Simulation summary

DFT (PBEsol) run on Ni₂GeSi in Pmm2, (110) surface plane, 4.6-Å-thick slab finished: density of states within about 0.2 eV of the Fermi energy = 0.405 states/eV per atom
DFT (PBE) run on Sr₂Ag₂AsPb in P-6m2, (11-20) surface plane, 9.4-Å-thick slab finished: surface energy = 0.61 J/m2
DFT (PBEsol) run on CuNiTi in I4mm, (110) surface plane, 8.9-Å-thick slab (remark: doubtful: it includes the strain energy of another functional's geometry) finished: surface energy = 1.98 J/m2
DFT (r2SCAN) run on GaAl2N3 in Cm, neutral N vacancy (site 1 of 6), 36-atom cell, from the pure elements finished: formation enthalpy = 4.74 eV
DFT-LDA run on Sc₂Ge₂Te₅ in P-3m1, neutral tellurium vacancy (V(Te)) (next to 3 Ge and 3 Sc), 36-atom supercell, elemental reference states (remark: doubtful: it includes the strain energy of another functional's geometry) finished: formation enthalpy = 2.73 eV
PET-MAD-S 1.6 (machine-learned potential) run on cubic InAs in F-43m finished: incompressibility = 55 GPa; vs observed: bulk modulus 58 GPa
DFT (PBEsol) run on K₅Cl₃Br₂ in Immm finished: average volume per atom = 32.0 Å³ per atom
revPBE run on Mn2IrPt in C2/m, (001) surface, 4.3 Å film (remark: not the ground state; doubtful: it includes the strain energy of another functional's geometry) finished: surface energy = 1.38 J/m2
SevenNet-0+D3(BJ) (machine-learned potential) run on SiC in R3m, (11-20) surface plane, 4.6-Å-thick slab finished: surface energy = 2.31 J/m2; vs observed: SiC (phase not stated): mean surface energy 2.8 J/m² (ceramic)
HSE06@PBE run on Zn₂CdMgO₄ in Cm, (010) surface plane, 5.0-Å-thick slab finished: electron affinity (EA) = 3.94 eV
DFT (PBEsol) run on TiH₂, (101) slab, ~8 Å thick, outermost H replaced by O (remark: doubtful) finished: density of states within about 0.2 eV of the Fermi energy = 0.334 states/eV per atom
DFT (r2SCAN) run on LuOF in R-3m finished: formation energy from the elements = -4.16 eV/atom
DFT (PBEsol) run on Fe, (111) slab, thickness: approx. 8 Å (remark: doubtful) finished: density of states within about 0.2 eV of the Fermi energy = 2.291 states/eV per atom
DFT-LDA run on V₂ZrHfH₈ in R-3m (remark: doubtful: it includes the strain energy of another functional's geometry) finished: ZrVH₄–HfVH₄ mixing energy (R-3m endmembers as reference) = 0.111 meV atom⁻¹
rVV10 run on MoWTe₄ in P-6m2, neutral interstitial tungsten (Wᵢ), 24-atom supercell, elemental reference states finished: formation enthalpy = 3.23 eV
DFT (PBE) run on MoCoNiSi3 in R3m, Fe substituting for Co, 25% Fe (remark: doubtful: the average over energy may be far from the value at the Fermi level itself, and can even change the other way) finished: density of states within about 0.4 eV of the Fermi energy = 0.504 states/eV per atom
DFT (PBE) run on Sn₂Sc in I4₁/amd, hafnium-on-scandium substitution (Hf(Sc)), doped with 12.5% hafnium finished: cell length a = 4.260 angstrom, length of lattice vector c = 31.40 angstrom, ⟨d⟩ from the doped site to its 12 NNs = 3.260 angstrom, volume change per atom = -0.274 %
DFT (PBEsol) run on Al₂SeS, two-dimensional (2D) nanosheet finished: cell length a = 3.629 angstrom, out-of-plane distance between the outermost atoms = 4.837 angstrom
DFT (PBE) run on ZrHfAs₄ in Pmn2₁ finished: density of states within about 0.4 eV of the Fermi energy = 0.169 states/eV per atom
DFT (PBE) run on AgAlSSe in Cc finished: electron effective mass m* = 0.17 m₀
DFT (PBE) run on Bi₂O₂Te in I4/mmm, (101) surface plane, 3.8-Å-thick slab finished: ionization potential (IP) = 4.65 eV
DFT (PBEsol) run on CuZrSi₂ in P4/nmm (remark: doubtful) finished: density of states within about 0.4 eV of the Fermi energy = 0.350 states/eV per atom
WC run on MgBC in P-6m2 finished: density of states within about 0.4 eV of the Fermi energy = 0.166 states/eV per atom
PET-OMat-S (machine-learned potential) run on Lu₂RbCsSe₄ in C2/m finished: lowest Γ-point phonon frequency excluding acoustic modes (imaginary reported as negative) = 49.96 cm-1
DFT (PBE) run on SnSi₂Ge₃ in Imm2, (010) surface plane, slab thickness 12.1 Å, H-passivated finished: excess energy per unit surface area vs. the bulk and free H₂ molecules = 0.216 J/m2
DFT (PBE) run on Li2ZnGeO4 in Pc, N substituting for O (site 3 of 4), 6.25% N finished: total magnetic moment per cell = 1 μ_B, largest atomic spin magnetic moment = 0.277 μ_B
DFT (PBEsol) run on PbGe₁₁ in P3m1, antimony-on-lead substitution (Sb(Pb)), 1/4 substitution finished: cell length a = 4.064 angstrom, length of lattice vector c = 20.23 angstrom, ⟨d⟩ from the doped site to its 4 NNs = 2.644 angstrom, volume change per atom = -0.081 %
rVV10 run on TaMnSe₂Te₂ in P-6m2 (remark: not the ground state) finished: density of states within about 0.4 eV of the Fermi energy = 0.662 states/eV per atom, degree of spin polarisation around E_F = -7.50 %, largest atomic spin magnetic moment = 2.688 μ_B
HSE06@PBE run on Al₃InAs₄ in Cm, (010) surface plane, 4.1-Å-thick slab finished: ionization potential (IP) = 5.90 eV
PET-MAD-S 1.6 (machine-learned potential) run on CsPbCl2F in Cmmm (remark: doubtful: the cell and its end members may not have kept one structure) finished: CsPbF₃–CsPbCl₃ mixing energy (Amm2 endmembers as reference) = 10.91 meV atom⁻¹
GFN1-xTB (tight binding) run on Ge₃Si₃C₂ in P3m1, neutral carbon vacancy (V(C)) (next to 1 Ge and 3 Si), supercell of 32 atoms finished: density of states within about 0.4 eV of the Fermi energy = 0.200 states/eV per atom
SevenNet-l3i5 (machine-learned potential) run on Ni₃Cr in P-6m2, (11-20) surface plane, 4.9-Å-thick slab finished: surface energy = 2.55 J/m2